Calculated properties

Ni2PtFe (R-3m, #166), +1% axial strain in the [0001] direction by DFT-PBEsol => volume 12.1 Å³ per atom
Ta3As5 (P4/mmm, #123) by DFT-PBE => theoretical band gap 0.00 eV
PdCrO2 (C2/m), -0.75% biaxial strain in the (010) plane by DFT-PBE => density of states within about 0.4 eV of the Fermi level 0.301 states/eV per atom, largest spin moment on one atom 2.625 μB, energy relative to the unstrained cell 1.681 meV/atom, mean in-plane stress, positive in tension -2.957 GPa [expt.: unstrained PdCrO2 (delafossite, R-3m): ordered moment = 2.2 μB (single crystal, for Cr, 2 K, single-crystal neutron diffraction)]
NbTaO5 (Pmm2, #25), shear strain of +1.12% between the [100] and [001] directions by CHGNet 0.3.0+D3(BJ) (machine-learned potential) => energy relative to the unstrained cell 0.197 meV/atom, shear stress 0.392 GPa